BEEF-vdW run on monoclinic In6S7 (P2_1/m) finished: formation energy = -0.54 eV/atom
HISS run on monoclinic MnPS3 (C2/m), using the r2SCAN-rVV10 relaxed structure finished: calculated band gap = 3.54 eV; vs lab value: band gap 3.0 eV
revPBE run on magnesite (MgCO3) (R-3c) finished: static dielectric constant = 7.6; vs lab value: static permittivity 6.61 (powder, coaxial line at 900 MHz)
HSEsol run on α-Cr2O3 finished: isotropic shear modulus = 129 GPa, isotropic Young's modulus = 330 GPa, isotropic Poisson's ratio = 0.284, elastic constant C11 = 399 GPa, elastic constant C12 = 169 GPa, elastic constant C13 = 192 GPa; vs lab value: shear modulus 123.2 GPa (eskolaite, single crystal, 298 K, isotropic average), Young's modulus 283 GPa (bulk oxide), Poisson's ratio 0.266 (isotropic average of measured elastic constants), C11 374 GPa (eskolaite, 298 K), C12 148 GPa (single crystal), C13 175 GPa (single crystal)
DFT (LDA) run on A15 AuTi3 finished: spin moment of Ti = 0.00 μB
vdW-DF-cx run on m-GaTe finished: calculated least direct gap = 0.76 eV; vs lab value: band gap 1.65 eV (room-temperature photoluminescence peak)
r²SCAN+rVV10 run on orthorhombic AgK2S4V (Fddd) finished: volume = 25.3 Å³/atom; vs lab value: volume 26.18 Å³/atom (diffraction)
PBE+D3 run on Mn3O4 (I41/amd) (remark: D3 may have made this false) finished: bulk modulus = 127 GPa; vs lab value: bulk modulus 134 GPa (tetragonal spinel, powder, high-pressure XRD)
rVV10 run on hexagonal H9K2Re (P-62m) finished: volume = 11.8 Å³/atom; vs lab value: volume 12.30 Å³/atom (diffraction)
LC-ωPBE run on monoclinic CsLaO12P4 (P2_1), geometry: r2SCAN finished: calculated band gap = 12.77 eV
DFT-r2SCAN run on diamond cubic Si finished: static dielectric constant = 11.7; vs lab value: static permittivity 11.8 (298 K)
rev-vdW-DF2 run on C49 Si2Zr finished: volume = 16.7 Å³/atom; vs lab value: volume 16.71 Å³/atom (diffraction)